Simulation summary

Q: What does AM05 give for TaPtPd4 [P2/m]?
A: The density of states within about 0.4 eV of the Fermi energy is 0.625 states/eV per atom.

Q: What does PBEsol give for Ta2ZrN3 [Ima2] (on the lattice of Ta2NbN3)?
A: The density of states within about 0.4 eV of the Fermi energy is 0.249 states/eV per atom.

Q: What does PBEsol give for ordered Mo0.8W0.2 [#2]?
A: The density of states within about 0.4 eV of the Fermi energy is 0.628 states/eV per atom and the highest Γ-point phonon frequency of the simulation cell is 270.1 cm⁻¹.

Task: estimate the r²SCAN result for Sn2Ge7CSi2 [#1].
Answer: density of states within about 0.4 eV of the Fermi energy 0.064 states/eV per atom

Q: What does PBEsol give for LuScIn4S8 [C2/m]?
A: The density of states within about 0.4 eV of the Fermi energy is 0.379 states/eV per atom, the Hill shear modulus is 14.35 GPa, the E_VRH is 39.94 GPa, the highest Γ-point phonon frequency of the simulation cell is 294.6 cm⁻¹, the mixing energy relative to ScIn2S4 and LuIn2S4 in the Imma structure is 1.335 meV per atom and the polycrystalline Poisson's ratio ν (Hill average) is 0.391.

Task: estimate the PBEsol+SOC result for MnIr [#51].
Answer: density of states within about 0.4 eV of the Fermi energy 0.805 states/eV per atom, max. atomic spin moment m_s 1.628 Bohr magnetons and maximum absolute m_orb over all atomic sites 0.096 Bohr magnetons

Task: estimate the r²SCAN result for FrRbSe2S2 [#12] (remark: doubtful: it relaxed to a cell whose proportions differ from the given one's by over 8%).
Answer: density of states within about 0.4 eV of the Fermi energy 0.543 states/eV per atom and highest Γ-point phonon frequency of the simulation cell 421.3 cm⁻¹

Task: estimate the r2SCAN+SOC result for Zr2Pd3Ag [#99].
Answer: density of states within about 0.4 eV of the Fermi energy 0.399 states/eV per atom

Task: estimate the LDA (VWN) result for Fe2CoNiPd4P4 [#121].
Answer: density of states within about 0.4 eV of the Fermi energy 0.396 states/eV per atom

Task: estimate the optB88-vdW result for NaLaVO4 [#129] (-0.75% axial strain in the [001] direction) (remark: not the ground state).
Answer: density of states within about 0.4 eV of the Fermi energy 0.405 states/eV per atom, spin polarization P close to the Fermi level 72.41 % and max. atomic spin moment m_s 0.826 Bohr magnetons

Q: What does PBEsol give for Ta6Cr2MoCo3 [Immm]?
A: The density of states within about 0.4 eV of the Fermi energy is 0.741 states/eV per atom, the spin polarization P close to the Fermi level is 21.74 %, the Hill shear modulus is 93.13 GPa, the E_VRH is 247.0 GPa, the max. atomic spin moment m_s is 0.948 Bohr magnetons and the polycrystalline Poisson's ratio ν (Hill average) is 0.326.

Task: estimate the AM05 result for Ge13C [#119] (biaxially strained by -2% in the (001) plane).
Answer: density of states within about 0.4 eV of the Fermi energy 0.079 states/eV per atom

Task: estimate the PBEsol result for Pd4Ge [#10].
Answer: density of states within about 0.4 eV of the Fermi energy 0.513 states/eV per atom and highest Γ-point phonon frequency of the simulation cell 269.8 cm⁻¹

Q: What does HSE06 give for Zr2PbO2 [#139]?
A: The density of states within about 0.4 eV of the Fermi energy is 0.371 states/eV per atom.

Task: estimate the LDA result for CoPd [P4/mmm] (remark: not the ground state).
Answer: density of states within about 0.4 eV of the Fermi energy 1.994 states/eV per atom and max. atomic spin moment m_s 1.568 Bohr magnetons
In experiments on CoPd (alloy, Fm-3m), the ordered moment is 2 μB (for Co, neutron diffuse scattering).

Q: What does r2SCAN+SOC give for Hf2ZrTi3N6 [C2/m] (-0.8% uniaxial strain along [100])?
A: The density of states within about 0.4 eV of the Fermi energy is 0.384 states/eV per atom, the energy relative to the unstrained structure is 0.853 meV per atom and the uniaxial tensile stress (negative in compression) is -3.218 GPa.

Task: estimate the PBEsol result for BaPt5 [P6/mmm].
Answer: density of states within about 0.4 eV of the Fermi energy 0.682 states/eV per atom

Q: What does r²SCAN give for HfZr3SeTe7 [Pm]?
A: The density of states within about 0.4 eV of the Fermi energy is 0.219 states/eV per atom.

Task: estimate the r²SCAN result for TaMoPd10 [C2/m].
Answer: density of states within about 0.4 eV of the Fermi energy 0.657 states/eV per atom

Task: estimate the r²SCAN result for K2TiH5 [#123].
Answer: density of states within about 0.4 eV of the Fermi energy 0.357 states/eV per atom and max. atomic spin moment m_s 0.699 Bohr magnetons

Q: What does r²SCAN give for Sr2Au [#164]?
A: The density of states within about 0.4 eV of the Fermi energy is 0.717 states/eV per atom and the highest Γ-point phonon frequency of the simulation cell is 112.4 cm⁻¹.

Q: What does LDA give for LuTaSe4 [#15]?
A: The density of states within about 0.4 eV of the Fermi energy is 0.090 states/eV per atom.

Task: estimate the r²SCAN result for W3Zn2CdGe6 [#69].
Answer: density of states within about 0.4 eV of the Fermi energy 0.574 states/eV per atom

Q: What does r²SCAN give for ordered Ge2.5Sn1.5C3 [#8]?
A: The density of states within about 0.4 eV of the Fermi energy is 0.208 states/eV per atom.

Q: What does HSEsol+SOC give for C7Ge4Si [#156]?
A: The density of states within about 0.4 eV of the Fermi energy is 0.086 states/eV per atom.

Q: What does r2SCAN+D4 give for La6P2SeS3 [#5]?
A: The density of states within about 0.4 eV of the Fermi energy is 0.447 states/eV per atom and the mixing energy relative to La3PSe2 and La3PS2 in the Immm structure is 2.909 meV per atom.

Q: What does MS1 give for ordered Hf0.5Zr0.5V5 [#12]?
A: The density of states within about 0.4 eV of the Fermi energy is 1.611 states/eV per atom.

Q: What does MS1 give for Zr3Pd4P4 [#121]?
A: The density of states within about 0.4 eV of the Fermi energy is 0.278 states/eV per atom.

Task: estimate the optB86b-vdW result for Li3CrMo2O6 [#12] (remark: not the ground state).
Answer: density of states within about 0.4 eV of the Fermi energy 0.223 states/eV per atom, spin polarization P close to the Fermi level -10.78 % and max. atomic spin moment m_s 2.115 Bohr magnetons

Task: estimate the WC result for Sb2GaP3 [#146] (in the unit cell of In2GaP3).
Answer: density of states within about 0.4 eV of the Fermi energy 0.430 states/eV per atom

Task: estimate the HSE06 result for Ti2RuSi2 [#12].
Answer: density of states within about 0.4 eV of the Fermi energy 0.501 states/eV per atom and highest Γ-point phonon frequency of the simulation cell 517.0 cm⁻¹

Task: estimate the HSE06 result for Cr4IrRh3 [#139].
Answer: density of states within about 0.4 eV of the Fermi energy 0.542 states/eV per atom, Hill shear modulus 183.0 GPa, E_VRH 459.1 GPa, highest Γ-point phonon frequency of the simulation cell 258.9 cm⁻¹, polycrystalline Poisson's ratio ν (Hill average) 0.254 and longitudinal acoustic velocity (polycrystalline average) 6.858 km/s